Computed values

Task: estimate the MACE-MPA-0 (machine-learned potential) result for InCuSiSe4 (I-4).
Answer: average volume per atom 26.0 A^3/atom

Task: estimate the r2SCAN+D3(BJ)+SOC result for VMg2I6 (P-31m).
Answer: maximum spin magnetic moment on a single atom 2.654 μB and maximum magnitude of the site-projected orbital moment 0.014 μB

Q: What does r2SCAN+SOC give for SnHfS2 (R-3m)?
A: The ΔE_f is -1.23 eV per atom.

Q: What does PET-MAD-S 1.6+D3(BJ) (machine-learned potential) give for ZrSn5N8 (R-3m)?
A: The shear modulus (VRH average) is 101.0 GPa, the Hill Young's modulus E_H is 257.4 GPa, the C11 is 348.8 GPa, the C12 is 124.9 GPa, the C13 is 105.0 GPa and the C33 is 343.5 GPa.

Q: What does r2SCAN give for In2S (Cmcm) (-3% biaxial strain in the (001) plane)?
A: The average volume per atom is 23.4 A^3/atom.

Task: estimate the PBEsol result for Zn2SSe (P3m1) (at 1 GPa).
Answer: lowest Γ-point phonon frequency excluding acoustic modes (imaginary reported as negative) 58.06 cm⁻¹, isotropic average of the lattice thermal conductivity tensor at 300 K 18.89 W/(m K), phonon thermal conductivity perpendicular to the c-axis at 300 K 19.35 W/(m K), lattice thermal conductivity parallel to c (300 K) 17.97 W/(m K) and isotropic average of the lattice thermal conductivity tensor at 300 K in the absence of isotopic disorder 19.83 W/(m K)

Q: What does HSE06 give for Sn2S3Se (Imm2)?
A: The ΔE_f is -0.41 eV per atom.

Q: What does r2SCAN give for KCoO2 (P4/nmm) (remark: not the ground state)?
A: The magnetic moment per atom is 1.00 μB/atom.

Q: What does HISS give for Rb3KH4Po4 (Imm2)?
A: The average volume per atom is 34.0 A^3/atom.

Q: What does mBEEF give for PdTi2Si2 (Immm)?
A: The mean density of states in a window of roughly ±0.2 eV centred on E_F is 0.683 states/eV per atom.

Task: estimate the r2SCAN0 result for Cd6MgSeTe6 (R3m).
Answer: theoretical smallest valence-to-conduction band gap at the same k-point 2.526 eV

Task: estimate the LDA result for Zr2TeS (Pmc21).
Answer: average volume per atom 21.3 A^3/atom

Q: What does PET-MAD-S 1.6 (machine-learned potential) give for Sc4Ru (I4/m)?
A: The bulk modulus K is 65 GPa.

Q: What does PBEsol+DMFT give for SnRuMg2 (P63/mmc)?
A: The largest persistent d-electron local moment in the paramagnet is 0.096 μB, the instantaneous d-shell moment (maximum over sites) is 1.349 μB and the mass enhancement factor is 1.111.

Q: What does PBEsol give for AlCuOs (P4/nmm)?
A: The bulk modulus K is 202 GPa.

Task: estimate the r2SCAN result for Pt3Pd (Cmmm) (on the lattice of Pt3Cu).
Answer: mean density of states in a window of roughly ±0.2 eV centred on E_F 1.657 states/eV per atom, average Fermi velocity 3.533 10⁵ m/s, polarization-averaged intraband plasma energy 8.150 eV and direction-averaged ρλ 3.982 10⁻¹⁶ Ω m²

Q: What does PBEsol+DMFT give for AlNiSrGe2 (I4mm)?
A: The largest persistent d-electron local moment in the paramagnet is 0.034 μB, the instantaneous d-shell moment (maximum over sites) is 0.963 μB and the mass enhancement factor is 1.075.

Task: estimate the r2SCAN result for Al8CoSc2 (P4/mmm).
Answer: average volume per atom 16.4 A^3/atom

Q: What does HSE06 give for Ir4Cd4AlB (C2/m) (on the lattice of Ir4In4AlB)?
A: The mean density of states in a window of roughly ±0.2 eV centred on E_F is 0.260 states/eV per atom.

Task: estimate the DD-RSH-CAM result for WSSe (R3m) (at 6 GPa).
Answer: theoretical smallest valence-to-conduction band gap at the same k-point 2.346 eV
When WSSe (alloy, P63/mmc) is measured, the optical gap is 1.77 eV (1 layer, micro-photoluminescence peak).

Task: estimate the PBEsol result for PtPdTi6 (Pm-3).
Answer: average volume per atom 15.5 A^3/atom

Q: What does PET-OMat-S+D3(BJ) (machine-learned potential) give for 3R-MoS2 (R3m) (+1.2% shear strain between [1-100] and [0001]) (remark: without LO-TO splitting)?
A: The highest optical phonon frequency at Γ is 452 cm⁻¹.
Experimentally, unstrained MoS2 (P63/mmc) has a highest zone-centre phonon of 470 cm⁻¹ (300 K, infrared reflectivity).

Q: What does PET-OMat-S (machine-learned potential) give for AlNi2Pd (P4/mmm) (at 2.5 GPa)?
A: The lowest Γ-point phonon frequency excluding acoustic modes (imaginary reported as negative) is 149.9 cm⁻¹.

Task: estimate the r2SCAN+rVV10 result for Mo3S5Se (Cm).
Answer: ΔE_f -0.79 eV per atom

Q: What does PBEsol give for AlBN2 (R3m) (at 5 GPa)?
A: The lowest Γ-point phonon frequency excluding acoustic modes (imaginary reported as negative) is 149.4 cm⁻¹, the isotropic average of the lattice thermal conductivity tensor at 300 K is 61.02 W/(m K), the phonon thermal conductivity perpendicular to the c-axis at 300 K is 70.05 W/(m K) and the isotropic average of the lattice thermal conductivity tensor at 300 K in the absence of isotopic disorder is 62.28 W/(m K).

Q: What does HISS give for Nb3W (Pm-3n)?
A: The theoretical energy gap is 0.00 eV.

Task: estimate the LDA (VWN) result for Al2RhZr (Cmcm).
Answer: mean density of states in a window of roughly ±0.2 eV centred on E_F 0.620 states/eV per atom

Task: estimate the AM05+SOC result for Mg2BaH6 (P4/mmm).
Answer: average volume per atom 13.7 A^3/atom

Q: What does LDA give for Ga2SiSe (I-42d) (+1% biaxial strain in the (100) plane)?
A: The theoretical energy gap is 0.85 eV.

Task: estimate the LDA result for Ga4Co2Fe (I4/mmm).
Answer: magnetic moment per atom 0.00 μB/atom

Q: What does MACE-MPA-0 (machine-learned potential) give for In2Sr2O5 (I-42m)?
A: The shear modulus (VRH average) is 31.11 GPa, the Hill Young's modulus E_H is 84.14 GPa, the C11 is 124.4 GPa, the C12 is 62.58 GPa, the C13 is 89.96 GPa and the C33 is 134.9 GPa.

Task: estimate the r2SCAN result for GaIn2Y6P3 (C2/m) (remark: without LO-TO splitting).
Answer: highest optical phonon frequency at Γ 309 cm⁻¹